Calculated properties

With r²SCAN+U, we obtain for Ni3WO6 (R3) a bulk modulus of 182 GPa.
With DFT (r2SCAN), we obtain for HoVO4 (I41/a) a bulk modulus of 164 GPa. In the lab, HoVO4 (I41/a) shows a bulk modulus of 160 GPa (powder, high-pressure XRD in argon).
Calculations on ZnGa2S4 (P-42m) with DFT (PBEsol) yield a bulk modulus of 55 GPa.
Calculations on Ag3(HSeO4)(SeO4) (Cc) with DFT (r2SCAN) yield a bulk modulus of 31 GPa.